At the GGA-PBEsol level, Sr3FeNb2O9 (space group P-3m1) shows an energy of formation of -2.75 eV per atom. At the HSE06+D3 level, C6H6N2O2 (space group Pna21) (at 4 gigapascals) shows a lattice constant a of 13.56 Å, a lattice constant b of 11.10 Å, a lattice constant c of 3.331 Å, a density of 1.830 g/cm³, a mean distance to the nearest neighbour of 1.134 Å and a shortest distance from N to its first shell of neighbours of 1.015 Å. When C6H6N2O2 (Pna21) is measured, a = 13.467, b = 11.722, c = 3.737 Å (100 K, diffraction, on the paper's own axes). At the HSE06+D3 level, H4GeNBr3 (space group R3) shows a median energy of the optical transitions of 7.533 eV. At the PET-MAD-S 1.6 (machine-learned potential) level, CdHgSeTe (space group P3m1) shows a volume of 32.3 Å³ per atom. At the GGA-PBEsol level, PuNi5 (space group P6/mmm) (+1% isotropic strain within the (0001) plane) shows a lattice constant a of 4.852 Å, a lattice constant c of 3.871 Å, a density of 11.31 g/cm³, a mean distance to the nearest neighbour of 2.458 Å, a shortest distance from Pu to its first shell of neighbours of 2.801 Å and a longest distance from Pu to its first shell of neighbours of 3.103 Å. In experiments on unstrained PuNi5 (CaZn5 type, P6/mmm), the density is 10.8 g/cm³ (X-ray). In experiments on unstrained PuNi5 (P6/mmm), a = 4.875, c = 3.97 Å (diffraction). According to PET-OMAD-S (machine-learned potential), Hf2InN (space group R3m) has an energy of formation of -1.13 eV per atom. According to vdW-DF, SnPt2S2Se4 (space group P3m1) (under uniaxial strain of -1.2% in the [1-100] direction) has a density of states within about 0.2 eV of the Fermi level of 0.103 states/eV per atom. According to PET-OMAD-S (machine-learned potential), Y3Rh2ZnIn3 (space group P-62m) has a lowest optical phonon at the zone centre (negative if imaginary) of 83.35 cm⁻¹. At the evGW0@r2SCAN level, GaAl4N5 (space group I-4) (+1% uniaxial strain along [110]) shows a calculated smallest direct gap of 5.237 eV. According to HSE, Zr6GeSi (space group P-6m2) (remark: doubtful: it includes the strain energy of another functional's geometry) has an energy of formation of -0.37 eV per atom. At the r²SCAN level, Sb2AlP2As (space group I4/mmm) shows an energy of formation of 0.03 eV per atom. At the HSE level, Na2BaSrB2O6 (space group Cm) (-2% isotropic strain within the (100) plane) shows a calculated band gap of 5.53 eV. According to HSE, V2WMn2 (space group R-3m) (remark: doubtful: a missing or small moment may come from starting with too little spin, or none) has an energy of formation of 0.68 eV per atom. At the PET-OMat-S (machine-learned potential) level, LaMnIn5 (space group P4/mmm) (+0.5% biaxial strain in the (100) plane) shows a volume of 25.6 Å³ per atom. According to optPBE-vdW, IrNiZn6 (space group Pmm2) has a density of states within about 0.2 eV of the Fermi level of 0.356 states/eV per atom. According to GGA-PBEsol, Pd4AuIn (space group C2/m) (+0.8% isotropic strain within the (001) plane) has a density of states within about 0.2 eV of the Fermi level of 0.498 states/eV per atom, an energy relative to the unstrained cell of 1.113 meV/atom and a mean in-plane stress, positive in tension of 1.527 GPa. According to GGA-PBEsol, Fe4Pt3Ni (space group C2/m) has a net moment of 1.60 μB per atom. According to r²SCAN, In2Al4P3Sb3 (space group P3m1) (-1% isotropic strain within the (0001) plane) has a lattice constant a of 4.167 Å, a lattice constant c of 20.84 Å, a density of 4.217 g/cm³, a mean distance to the nearest neighbour of 2.490 Å, a shortest distance from Al to its first shell of neighbours of 2.355 Å and a longest distance from Al to its first shell of neighbours of 2.661 Å. At the r²SCAN level, GaAl5P5As (space group P3m1) (-3.6% biaxial strain in the (0001) plane) shows a calculated band gap of 1.08 eV. According to GGA-PBEsol, UCuAs2 (space group P4/nmm) has a volume of 17.8 Å³ per atom. At the PET-MAD-S 1.6 (machine-learned potential) level, SrAuAl2Ge (space group I4mm) shows a volume of 21.0 Å³ per atom. According to HSE, chalcopyrite AgAlTe2 (-1.5% isotropic strain within the (100) plane) has a mean electron mass of 0.14 electron masses. According to GGA-PBEsol, Pd3S (space group Cmcm) (under uniaxial strain of +3% in the [100] direction) has a volume of 15.1 Å³ per atom. According to SevenNet-0 (machine-learned potential), Ta2Ru4NiRh (space group P4/mmm) (remark: without LO-TO splitting) has a top optical phonon of 201 cm⁻¹. At the GGA-PBEsol level, CoNi4Ag3 (space group P4mm) (+3% isotropic strain within the (100) plane) shows a net moment of 0.48 μB per atom. According to r²SCAN, tetragonal LaOF (space group P4/nmm) has a lowest optical phonon at the zone centre (negative if imaginary) of 124.0 cm⁻¹. According to PET-OMat-S (machine-learned potential), Ga6AlPSb6 (space group Imm2) (-3% isotropic strain within the (001) plane) has a volume of 27.5 Å³ per atom. At the GGA-PBEsol level, HgCdSTe (space group R3m) (-2% isotropic strain within the (0001) plane) shows a volume of 29.0 Å³ per atom. According to MACE-MPA-0 (machine-learned potential), BaBiN3 (space group Pm-3m) has a lowest optical phonon at the zone centre (negative if imaginary) of -139.6 cm⁻¹. At the r²SCAN level, Co4Pt5Cu (space group P4/mmm) shows an energy of formation of -0.16 eV per atom. At the MACE-MPA-0 (machine-learned potential) level, W2Ru5Cu (space group Amm2) (remark: without LO-TO splitting) shows a top optical phonon of 219 cm⁻¹. According to r²SCAN, TiCr2NbO8 (space group C222) (at 6 gigapascals) has a net moment of 0.42 μB per atom.